First-principles data

According to PET-OMAD-S+D3(BJ) (machine-learned potential), C14H8Se2 (P21/c) (at 6 GPa) has an atomic volume of 8.7 A^3/atom. Measurements on C14H8Se2 (P21/c) at ambient pressure find a volume of 12.07 Å³/atom (298 K, diffraction).
At the PBEsol level, LiSr2AgP2 (P-6m2) shows an atomic volume of 22.2 A^3/atom.
At the r2SCAN level, Y2PdMn3Ga4 (P-4m2) shows a magnetic moment of 1.14 μB per atom.
According to PBEsol, Sr3MnN3 (P63/m) (+0.5% biaxial strain in the (0001) plane) has a magnetic moment of 0.16 μB per atom.
At the HSE06 level, CuGaSi2O6 (R3) (at 5 GPa) shows a dilatation ΔV/V of -2.150 %.
According to PBEsol, Na5H4F (R-3m) ((0001) plane strained biaxially by -0.5%) has a hole effective mass mh* harmonically averaged over directions of 2.092 m₀, a strain energy of 0.206 meV atom⁻¹ and a ⟨σ∥⟩ (tension positive) of -0.337 GPa.
At the PBEsol level, LaCoO3 (R-3c) (+1% biaxial strain in the (0001) plane) shows a calculated band gap Eg of 0.00 eV. When unstrained LaCoO3 (R-3c) is measured, the band gap is 0.3 eV (at an unstated temperature, by optical conductivity).
According to r2SCAN, Sc4Bi3Se (Cmmm) has an atomic volume of 25.5 A^3/atom.
According to r2SCAN, Cu4In2Sn (R-3m) (at 3 GPa) has a lattice constant a of 3.141 Å, a lattice constant c of 41.25 Å, a density of 8.519 g cm⁻³, an average distance from each atom to its closest neighbor of 2.632 Å, a smallest first-neighbour distance of copper of 2.428 Å and a longest Cu bond length in the first coordination shell of 2.725 Å.
According to r2SCAN, Hf2TiIrO8 (C2/m) has a N(E) within ~0.4 eV of EF of 0.202 states/eV per atom, a spin polarization near the Fermi level of -71.89 % and a largest single-site spin moment (m_max) of 0.653 μB.
At the HSE06 level, Hf5MnRh4 (P4/mmm) (remark: doubtful) shows a N(E) within ~0.2 eV of EF of 0.444 states/eV per atom.
At the SG4 level, Pb6SiSe8 (F-43m) shows a conduction-band effective mass of 0.38 m₀.
According to r2SCAN, lead hafnium oxide (P21/m) (at the lattice parameters of PbTiO3) has a calculated band gap Eg of 2.80 eV. When unstrained PbHfO3 (perovskite, Pbam) is measured, the band gap is 3.4 eV (optical measurement).
According to evGW@r2SCAN, In2HfSiO7 (Cm) (uniaxial [001] strain of +0.8%) has a calculated min. direct gap of 5.501 eV.
At the TASK level, C2H8N2 (P21/c) (at 4 GPa) (remark: doubtful) shows a hole effective mass mh* harmonically averaged over directions of 1.037 m₀.
According to PBEsol+D3, In2BiAs (P-4m2) has a softest optical mode frequency at q = 0 (negative if unstable) of 26.35 cm-1.
According to PBEsol, rutile titania has a ΔHf of -3.09 eV atom⁻¹. Experiment gives it a formation enthalpy of -942 kJ/mol (rutile, 298 K).
According to r2SCAN, HfTiCl6 (Fm-3m) has a N(E) within ~0.2 eV of EF of 0.625 states/eV per atom, a spin polarization near the Fermi level of 100 %, a G_Hill of 24.41 GPa, an E_VRH of 61.51 GPa, a second-order elastic constant C11 of 110.3 GPa and a second-order elastic constant C12 of 8.98 GPa.
At the rSCAN level, Au5AgSb (P4/mmm) (-4.5% biaxial strain in the (100) plane, other dimensions held) shows a N(E) within ~0.2 eV of EF of 0.365 states/eV per atom.
According to SevenNet-0 (machine-learned potential), MnInAsSe (R3m) (remark: not the ground state) has a bulk modulus K of 47 GPa.
At the PBEsol level, Hf6Bi2As (P-62m) (at the lattice parameters of Hf6Sb2As) shows a bulk modulus K of 144 GPa.
According to DD-r2SCANH, MgCd4Zn3S8 (P3m1) has a calculated band gap Eg of 2.80 eV.
According to r2SCAN, NiPd2CuSn4 (C2/m) (uniaxial [001] strain of -2.4%) has a lattice constant a of 12.72 Å, a b lattice parameter of 4.078 Å, a lattice constant c of 6.867 Å, a density of 8.928 g cm⁻³, an average distance from each atom to its closest neighbor of 2.610 Å and a smallest first-neighbour distance of palladium of 2.640 Å.
At the r2SCAN level, CaB2O3F2 (P31m) shows a second-order elastic constant C44 of 27.18 GPa.